Simulation summary

TaSi3C4 (space group P3m1) by r²SCAN => average DOS within approximately ±0.4 eV of the Fermi level 0.133 states/eV per atom
TiWO5 (space group Pm), pressure: 5 GPa by HSE06 => calculated electronic band gap 2.57 eV
Sc2InAl2N5 (space group R-3m), +4.5% (0001) biaxial strain, out-of-plane dimension fixed by PBEsol => mean distance to the closest neighbouring atom 2.216 Å, shortest bond length from In to its first coordination sphere 2.349 Å, d_max from In to its first coordination shell 2.349 Å
tetragonal WSi2, (001) plane strained biaxially by +2% by PBE => calculated electronic band gap 0.00 eV [measured: WSi2 (hexagonal, P6222): band gap 0.4 eV (film, thermal gap from intrinsic region above 800 K, metastable phase, sheet resistivity vs temperature)]
Cr2I2ClBr3, sheet by HSE06 => calculated electronic band gap 2.59 eV
YGa6 (space group Pm-3m) by WC => average DOS within approximately ±0.2 eV of the Fermi level 0.635 states/eV per atom
1T-TiSe2 (space group P-3m1), -2.4% biaxial strain in the (0001) plane by PBE+D3(BJ) => length of lattice vector a 3.398 Å, unit-cell parameter c 5.943 Å, mass per unit volume 5.751 g/cc, mean distance to the closest neighbouring atom 2.526 Å, shortest bond length from Se to its first coordination sphere 2.526 Å, d_max from Se to its first coordination shell 2.526 Å [measured: unstrained TiSe2 (CdI2 type, P-3m1): a = 3.54 Å; unstrained TiSe2 (hexagonal, P-3m1): density 5.26 g/cm³]
B2 ScAl by PBEsol => C44 95.52 GPa, Hill-averaged Poisson ratio 0.269, Drude ħω_p (rms average over x, y and z) 3.513 eV, orientation-averaged ρλ product 19.80 10⁻¹⁶ Ω m²
Co4N (space group Pm-3m), at the lattice parameters of Mn4N by PBEsol => B_0 235 GPa
Cd2VAsO7 (space group C2/m), C2/m atomic arrangement with 0% mixed pairs by PBE (remark: doubtful: it includes the strain energy of another functional's geometry) => configurational energy (Cm ordering taken as zero) 10.10 meV per atom
InGaAl2S5O (space group P1) by SevenNet-l3i5 (machine-learned potential) => volume 19.6 A^3/atom
MoSSe, isolated sheet, biaxial strain ε_∥ = -3% by SCAN => electron affinity 3.94 eV
tetragonal LiH2N, (110) plane strained biaxially by -1.5% by PBEsol => volume 7.5 A^3/atom [measured: unstrained LiH2N (I-4): volume 8.15 Å³/atom (diffraction)]
MnFeNi6 (space group P4/mmm) by vdW-DF => average DOS within approximately ±0.2 eV of the Fermi level 0.715 states/eV per atom, spin polarization near the Fermi level -38.76 %, maximum spin magnetic moment on a single atom 3.148 μ_B
In2Ga2AlAs5 (space group Imm2), Imm2 atomic arrangement with 40% mixed pairs by HSE06@PBE => calculated electronic band gap 0.93 eV
body-centered cubic Na, pressure: 6 GPa by PBE => volume 25.5 A^3/atom [measured: Na (Im-3m) at ambient pressure: volume 37.98 Å³/atom (78 K, diffraction)]